| Crystal | Symmetry | Theory | Remark | Energy of formation [eV/atom] | experimental value |
|---|---|---|---|---|---|
| CuTi | P-6m2 | DFT-PBE | doubtful: it includes the strain energy of another functional's geometry | 0.12 | CuTi (P4/nmm): formation enthalpy -19.2 kJ/mol (powder, high-temperature calorimetry) |
| AlTiBi2O6 | P4/mmm | DFT-PBE | - | -1.99 | - |